First-principles data

Formula  Space group  System  Functional  Result  observed
Tl2BaMo2O8  R-3m  pH: 7  a Pourbaix diagram (r2SCAN, with tabulated energies of ions and oxides)  Gibbs free energy relative to the stable Pourbaix phases at 0.8 V and pH 7 0.06 eV per atom; atomic fraction lost to dissolution or gas evolution at pH 7 and 0.8 V (excluding O and H) 100 %; volume ratio of oxygen-containing solid products to the parent phase at pH 7 and 0.8 V 0.0  -
Heusler Pd2ZrAl  Fm-3m  -  r2SCAN+rVV10  total magnetic moment per atom 0.00 Bohr magnetons per atom  -
Hf2TcCuSb2  P-4m2  -  DFT (PBE)  crystal density 10.08 g/cc; energy above the convex hull of competing phases 88 meV atom⁻¹; atomization energy per atom 5.06 eV per atom; density of states at the Fermi energy 0.17 per eV per atom  -
Li2SnO3  C2/c  -  an optimally tuned hybrid (PBE-based)  tuned short-range exact-exchange admixture 28.3 %; Wannier function spread (tuning orbital) 0.89 Å²  -
SrInPO4  Pnma  -  r2SCAN+rVV10 with independent particles and HSE06's gap, at long wavelengths  long-wavelength birefringence in the independent-particle approximation 0.088; long-wavelength refractive index (IPA) 1.99  -
BeGa2I4  P21  -  r2SCAN meta-GGA  formation energy from the elements -0.45 eV per atom  -
CdSc2S4  Fd-3m  temperature: 300  PET-OMAD, anharmonic (SCPH), static frequency at 300 K, on a structure that the potential relaxed and DFT didn't  static frequency of the lowest Γ-point optical phonon at room temperature from SCPH with a machine-learned potential 79 cm⁻¹  -
YAl2AsSe6  P1  -  at 0 K, r2SCAN+rVV10  max. clamped EO coefficient rij 21.31 pm/V; constant-strain EO figure of merit n³r in the most favorable direction 434.7 pm/V; maximum clamped n³r/ε (ε along the applied field) 25.96 pm/V  -
Rb2CrSe2  Ibam  -  r2SCAN+rVV10  cell volume per atom 32.3 Å³/atom  -
ilmenite-type AgBiO3  -  -  HSE06 hybrid DFT  calculated E_gap 0.00 eV  band gap = 0.87 eV (powder, UV-vis spectra)
cubic perovskite SrNbO3  Pm-3m  -  r2SCAN meta-GGA  minimum plasma energy over polarizations 4.81 eV; total solar absorptance of a smooth, flat surface 34 %; visible light transmittance of a film 200 nm thick 29 %  -
Ag2FeGaTe4  P-4m2  -  r2SCAN+rVV10  electron effective mass for density of states calculations 1.59 m_0; electron effective mass in the lightest direction 1.03 m_0; electron effective mass in the heaviest direction 2.45 m_0; energy separation to the next conduction band at the CBM 0.23 eV; hole DOS mass 1.22 m_0; smallest principal effective mass of holes 0.42 m_0  -